Calculated properties

compound	symmetry	theory	result	measured
ScAl(OH)6	R-3	the Bethe-Salpeter equation (on r2SCAN's bands)	BSE binding energy of the lowest singlet exciton 1.859 eV; energy of the first bright exciton relative to the lowest singlet exciton 78 meV; energy of the first non-dark singlet exciton relative to the lowest singlet 0.000 meV; total oscillator strength f_tot of the first bright exciton 0.11 per nm³; oscillator strength of the first bright exciton along its strongest polarization direction 0.2 per nm³; energy of the lowest singlet exciton relative to the lowest triplet 106.0 meV	-
ScMgCo₄	F4̄3m	r2SCAN	mass density 6.28 g/cm3; energy relative to competing phases -15 meV per atom; cohesive energy of the solid 4.27 eV per atom; electronic density of states at the Fermi level N(EF) 1.03 per eV per atom	-
Cs₂MgCrCl₆	C2/m	r2SCAN+rVV10	largest local moment 3.42 μ_B; saturation magnetisation μ_0M_s 0.00 T; min(E_non-FM) − EFM -1 meV per magnetic atom	-
Li2O	P4/nmm	r2SCAN	volume per atom 8.0 Å^3/atom	Li2O (Fm-3m): volume = 8.22 Å³/atom (diffraction)
TiNiAs	P4/nmm	r2SCAN	mass density 7.29 g/cm3; energy relative to competing phases 37 meV per atom; cohesive energy of the solid 4.86 eV per atom; electronic density of states at the Fermi level N(EF) 0.81 per eV per atom	-
yttrium fluoroselenide (YSeF)	Cmcm	r2SCANh	calculated minimum direct band gap 3.86 eV; mass density 4.73 g/cm3; energy relative to competing phases 12 meV per atom	-
Si3O4F4	C2	DD-r2SCANH	calculated energy gap 12.19 eV	-
NaLu₂AuO₄	R3̄m	r2SCAN	net spin moment 0.00 μB/atom	-